{"compound": "ScHfP2", "space_group": "R-3m", "system": "(10-10) surface, 4.2 Å film", "method": "optB88-vdW", "remark": "doubtful: it includes the strain energy of another functional's geometry", "surface energy per unit area [J m-2]": 1.63}
{"compound": "titanium indium nitride (Ti6In2N)", "space_group": "P-3m1, #164", "system": "neutral vacancy on the indium sublattice (VIn), 27-atom host supercell", "method": "HISS", "electronic density of states near the Fermi level (within about 0.4 eV) [states/eV per atom]": 0.757}
{"compound": "rock salt indium monoarsenide", "space_group": "Fm-3m, #225", "system": "neutral indium on the arsenic site (InAs), 32-atom host supercell", "method": "HSE06", "electronic density of states near the Fermi level (within about 0.4 eV) [states/eV per atom]": 0.371}
{"compound": "2H-WS2", "space_group": "P63/mmc", "system": "sheet, 1 layer", "method": "r2SCAN+D3(BJ)", "EA [eV]": 3.93, "expt.": "WS2 (R3m): electron affinity = 3.62 eV (film, 1 layer, inverse photoemission with UPS)"}